{"compound": "Al3MoSi2O10", "space_group": "Pm", "method": "r2SCAN meta-GGA", "cell volume per atom [A^3/atom]": 11.0}
{"compound": "Sr3Tm2Si5", "space_group": "P21/m", "method": "r2SCAN meta-GGA", "cell volume per atom [A^3/atom]": 24.4}
{"compound": "Fe3 Nb2 Ru2 Sb5 Ti3", "space_group": "Imm2", "method": "DFT (PBEsol)", "cell volume per atom [A^3/atom]": 17.8}
{"compound": "Hf1 Mg1 O6 Sc1 Ti1", "space_group": "R3", "method": "r2SCAN meta-GGA", "cell volume per atom [A^3/atom]": 11.2}
{"compound": "Pt3 Te1", "space_group": "I4/mmm", "system": "treated as non-magnetic", "method": "r²SCAN+rVV10", "cell volume per atom [A^3/atom]": 19.2}
{"compound": "Bi1 Mo2 O7", "space_group": "Cmcm", "method": "r²SCAN+rVV10", "cell volume per atom [A^3/atom]": 13.5}
{"compound": "Ca2Gd2O5", "space_group": "Cmcm", "method": "r2SCAN meta-GGA", "cell volume per atom [A^3/atom]": 14.6}
{"compound": "Ba1 Mn3 Se4", "space_group": "P3_121", "method": "r2SCAN meta-GGA", "cell volume per atom [A^3/atom]": 30.3}
{"compound": "S2 Se1 Ti2", "space_group": "C2/c", "method": "r²SCAN+rVV10", "cell volume per atom [A^3/atom]": 18.3}
{"compound": "Ba3 In1 Sb4 Y1", "space_group": "C2", "method": "r2SCAN meta-GGA", "cell volume per atom [A^3/atom]": 40.5}
{"compound": "Al4 Mn1 Ti2 Zn1", "space_group": "P4/mmm", "method": "DFT (PBEsol)", "cell volume per atom [A^3/atom]": 14.5}
{"compound": "Mn7 O12 Sn1", "space_group": "Pa-3", "method": "r²SCAN+U", "cell volume per atom [A^3/atom]": 11.1}
{"compound": "In1 N5 Si3", "space_group": "Imm2", "method": "r2SCAN meta-GGA", "cell volume per atom [A^3/atom]": 11.8}
{"compound": "Al1 Fe1 Ti1", "space_group": "Cmcm", "method": "r2SCAN meta-GGA", "cell volume per atom [A^3/atom]": 14.3}
{"compound": "Br2 Co1 F1 Li1", "space_group": "Amm2", "method": "r²SCAN+U", "cell volume per atom [A^3/atom]": 19.8}
{"compound": "Al1 La1 O5 Zr1", "space_group": "P4/nmm", "method": "r2SCAN meta-GGA", "cell volume per atom [A^3/atom]": 12.5}
{"compound": "HgMnS2", "space_group": "C2/m", "method": "r2SCAN meta-GGA", "cell volume per atom [A^3/atom]": 21.8}
{"compound": "Mo1 O6 V2", "space_group": "P4_2/mnm", "method": "r²SCANh", "cell volume per atom [A^3/atom]": 10.4}
{"compound": "C2 Mo1", "space_group": "P321", "system": "treated as non-magnetic", "method": "r2SCAN meta-GGA", "cell volume per atom [A^3/atom]": 8.9}
{"compound": "Cu6Zn9Te2", "space_group": "P-4m2", "method": "r²SCAN+rVV10", "cell volume per atom [A^3/atom]": 15.8}
{"compound": "Ge2 Sc5", "space_group": "Ibam", "method": "r2SCAN meta-GGA", "cell volume per atom [A^3/atom]": 21.5}
{"compound": "Mg1 Sb2 Zn1", "space_group": "P4/nmm", "method": "r²SCAN+rVV10", "cell volume per atom [A^3/atom]": 32.2}
{"compound": "La1 Mn1 Sb1 Te1", "space_group": "Pmmn", "method": "r²SCAN+rVV10", "cell volume per atom [A^3/atom]": 30.5}
{"compound": "vanadium(II) selenide (VSe)", "space_group": "R-3m", "method": "r²SCAN+rVV10", "cell volume per atom [A^3/atom]": 18.6, "expt.": "VSe (P63/mmc): volume = 16.59 Å³/atom (diffraction)"}